1. NaO (P-6m2): DFT (PBEsol) volume 12.6 Å³ per atom [experimental value: NaO (P-62m): volume = 12.40 Å³/atom (diffraction)]
2. MgSnO2 (I4mm), +0.5% biaxial strain in the (100) plane: rVV10 lowest optical phonon at the zone centre (negative if imaginary) 199.3 cm⁻¹
3. triclinic NaAgHgGeSSe₃ (#1): DFT (PBEsol) elastic Debye temperature 158.9 K
4. trigonal Sc₅FeTe₆ (#162): DFT (PBEsol) (remark: without LO-TO splitting) highest zone-center phonon frequency 246 cm⁻¹
5. BTe (P-3m1): r2SCAN meta-GGA computed band gap 1.89 eV
6. HfZrNbN3 (P-6m2): PET-MAD-S 1.6 (machine-learned potential) bulk modulus 238 GPa
7. rhombohedral InGa₅B₂N₈ (#160): MACE-MPA-0 (machine-learned potential) elastic constant C11 177.3 GPa, elastic constant C12 237.6 GPa, elastic constant C13 80.28 GPa, elastic constant C33 413.0 GPa, elastic constant C44 62.38 GPa
8. AgHg2AlSe3S (Cm): r2SCAN meta-GGA lowest optical phonon at the zone centre (negative if imaginary) 19.16 cm⁻¹
9. Ca4Zr3PbO12 (Im-3m): r²SCANh volume 14.0 Å³ per atom
10. rhombohedral K₂LiSb (#160): DFT (PBEsol) hole mass (harmonic mean over directions) 0.359 m_e, shear modulus (Hill average) 8.72 GPa, Young's modulus (Hill average) 21.15 GPa, elastic constant C11 38.04 GPa, elastic constant C12 11.04 GPa, elastic constant C13 5.86 GPa
11. tetragonal NbRhPtCu (#119): r2SCAN meta-GGA formation energy -0.55 eV per atom
12. Nb4InC2P (P-6m2): optB88-vdW formation energy -0.68 eV per atom
13. tetragonal LaAuGa₆ (#123), at 10 GPa: PET-OMAD-S (machine-learned potential) volume 17.4 Å³ per atom
14. monoclinic Cs₂AcLaTeS₃ (#6), on the lattice of Cs2AcLaSeS3: DFT (PBEsol) computed band gap 1.72 eV
15. tetragonal AgLi₂PS₄ (#121): HSE06 hybrid DFT volume 20.0 Å³ per atom
16. cubic TaNi₃ (#223): HISS volume 12.0 Å³ per atom [experimental value: TaNi3 (Pmmn): volume = 12.34 Å³/atom (diffraction)]